{"formula": "WSTe", "sg": "Pmma", "case": "two-dimensional crystal, layer count 3", "xc": "DFT-r2SCAN", "EA [eV]": 3.84}
{"formula": "TiHfS4", "sg": "P21/m", "xc": "M06-2X", "calculated largest spacing between adjacent energy levels near the Fermi level [eV]": 3.617, "calculated ε(lowest unoccupied) − ε(highest occupied) [eV]": 3.617}
{"formula": "ZrTi2Nb2N5", "sg": "I4mm", "case": "(110) surface, 8.7 Å film", "xc": "DFT-PBEsol", "work function [eV]": 2.76}
{"formula": "Sn2Ir", "sg": "Fm-3m", "case": "beryllium atom occupying a tin lattice site, Be doping level: 3.12%", "xc": "DFT-r2SCAN", "density of electronic states g(E) within roughly 0.4 eV on either side of the Fermi level [states/eV per atom]": 0.449}
{"formula": "MgSr2Sb2(100)", "sg": "Cmc21", "case": "d_slab = 9.5 Å", "xc": "SCAN+rVV10", "ionisation energy [eV]": 3.81}
{"formula": "Ca2CuO3", "sg": "Immm", "case": "Na substituting for Ca, 1 in 10", "xc": "DFT-r2SCAN", "a-axis lattice constant [Å]": 3.257, "b-axis lattice constant [Å]": 3.766, "lattice parameter c [Å]": 12.04, "average nearest-neighbor distance at the 7-coordinate dopant site [Å]": 2.517, "ΔV/V (per-atom volumes) [%]": -0.639}
{"formula": "NpLi4O5", "sg": "I4/m", "xc": "DFT-PBEsol", "largest on-site spin moment [μB]": 0.907}
{"formula": "InGa3PSb3", "sg": "P1", "case": "As substituting for Sb (next to 3 Ga and 1 In), 1 in 12", "xc": "DFT-r2SCAN", "calculated ε(lowest unoccupied) − ε(highest occupied) [eV]": 0.000}
{"formula": "AgZn", "sg": "Fd-3m", "xc": "optPBE-vdW", "density of electronic states g(E) within roughly 0.4 eV on either side of the Fermi level [states/eV per atom]": 0.274}
{"formula": "TiHf2S4Se2", "sg": "P-3m1", "case": "arsenic atom occupying a selenium lattice site, 1 out of 8", "xc": "r²SCAN+D3(BJ)", "a-axis lattice constant [Å]": 3.585, "lattice parameter c [Å]": 17.78, "average nearest-neighbor distance at the 3-coordinate dopant site [Å]": 2.694, "ΔV/V (per-atom volumes) [%]": -0.577}
{"formula": "Zn7Nb6", "sg": "R-3m", "case": "zirconium atom occupying a niobium lattice site (15-fold site), 1 out of 24", "xc": "HSE03", "density of electronic states g(E) within roughly 0.4 eV on either side of the Fermi level [states/eV per atom]": 0.515}
{"formula": "ZnSb2", "sg": "P21/c", "xc": "DFT-r2SCAN", "calculated energy gap [eV]": 0.56}
{"formula": "AlGa2InSb4", "sg": "P-42m", "case": "mercury atom occupying a gallium lattice site, 1 out of 8", "xc": "MACE-MPA-0 (machine-learned potential)", "energy of substitution [eV]": 0.57}
{"formula": "Au2MnNb", "sg": "P4/mmm", "case": "neutral interstitial hydrogen atom, simulation box of 32 atoms", "xc": "DFT-PBEsol", "maximum host-atom displacement [Å]": 0.119}
{"formula": "PbLaO2Cl", "sg": "P21/m", "case": "zirconium atom occupying a lanthanum lattice site, 1 out of 6", "xc": "rMS-RPBEl", "remark": "doubtful: it includes the strain energy of another functional's geometry", "energy of substitution [eV]": 2.31}
{"formula": "scheelite-type VScO4", "xc": "OFR2", "calculated largest spacing between adjacent energy levels near the Fermi level [eV]": 2.631, "calculated ε(lowest unoccupied) − ε(highest occupied) [eV]": 2.631, "measured": "VScO4 (I41/amd): optical gap = 3.49 eV (77 K, lowest band of the luminescence excitation spectrum)"}
{"formula": "IrScBaO6", "sg": "P312", "case": "neutral native scandium interstitial, 27 atoms per supercell, pure elements as reference", "xc": "MACE-MPA-0 (machine-learned potential)", "defect formation enthalpy ΔH_f [eV]": -7.53}
{"formula": "Bi6AuPd(11-20)", "sg": "R-3", "case": "d_slab = 10.5 Å", "xc": "DFT (LDA)", "density of electronic states g(E) within roughly 0.2 eV on either side of the Fermi level [states/eV per atom]": 0.448}
{"formula": "Sn2Ge5Si", "sg": "Pmm2", "xc": "r²SCAN+D3(BJ)", "calculated ε(lowest unoccupied) − ε(highest occupied) [eV]": 0.000}
{"formula": "Pu4SeS3", "sg": "Pm-3m", "case": "neutral plutonium vacancy defect (next to 6 S), simulation box of 32 atoms", "xc": "DFT-PBEsol", "density of electronic states g(E) within roughly 0.4 eV on either side of the Fermi level [states/eV per atom]": 2.739, "spin polarisation near the Fermi level [%]": 89.94, "M_tot per cell [μB]": 83.02, "largest on-site spin moment [μB]": 4.860}
{"formula": "TeSe2", "case": "tantalum atom occupying a tellurium lattice site in a sheet, 1 out of 16", "xc": "DFT-r2SCAN", "remark": "doubtful", "work function [eV]": 4.82}
{"formula": "Sn2Al3ZnCa3", "sg": "P31m", "case": "neutral native zinc interstitial, 27 atoms per supercell, pure elements as reference", "xc": "PET-OMat-S (machine-learned potential)", "defect formation enthalpy ΔH_f [eV]": 1.23}
{"formula": "TiSi2-type TiGe2(001)", "case": "d_slab = 6.5 Å", "xc": "DFT (LDA)", "work function [eV]": 4.32}
{"formula": "NiIrScMg(110)", "sg": "F-43m", "case": "d_slab = 11.0 Å", "xc": "DFT-HSE06", "work function [eV]": 3.90}
{"formula": "In2Ga4Te5Se", "case": "As substituting for Te (site 3 of 5) in a sheet, 1 in 15", "xc": "DFT (LDA)", "remark": "doubtful", "M_tot per cell [μB]": 0.109, "largest on-site spin moment [μB]": 0.017}
{"formula": "MgZn2", "sg": "C2/c", "case": "(001) surface, 7.2 Å film", "xc": "DFT (LDA)", "work function [eV]": 3.97}
{"formula": "NaRuPb2O6", "sg": "P21/c", "xc": "SevenNet-l3i5 (machine-learned potential)", "minimum optical phonon frequency ω_min at the Γ point (imaginary modes negative) [cm-1]": 48.74}
{"formula": "NdO2(010)", "sg": "C2/m", "case": "d_slab = 8.0 Å", "xc": "DFT-r2SCAN", "ionisation energy [eV]": 3.70}
{"formula": "Al3RuTa2", "sg": "P63/mmc", "case": "neutral antisite tantalum on the ruthenium sublattice, 36 atoms per supercell, pure elements as reference", "xc": "DFT-HSE06", "remark": "doubtful: it includes the strain energy of another functional's geometry", "defect formation enthalpy ΔH_f [eV]": 2.10}
{"formula": "kotulskite (PdTe)", "case": "tin atom occupying a tellurium lattice site, 1 out of 16", "xc": "DFT-r2SCAN", "density of electronic states g(E) within roughly 0.4 eV on either side of the Fermi level [states/eV per atom]": 0.502}
{"formula": "Al3Tl6AgMg2Ca3", "sg": "F222", "xc": "DFT-r2SCAN", "remark": "doubtful: the cell and its end members may not have kept one structure", "enthalpy of mixing ΔH_mix from the I-4m2 end members CaMgTl2Al and CaAgTl2Al [meV atom⁻¹]": -1.613}
{"formula": "HgCd3Se2Te2", "sg": "Cm", "case": "sulfur atom occupying a tellurium lattice site (next to 2 Cd and 2 Hg), 1 out of 8", "xc": "DFT-HSE06", "calculated largest spacing between adjacent energy levels near the Fermi level [eV]": 0.869, "calculated ε(lowest unoccupied) − ε(highest occupied) [eV]": 0.869}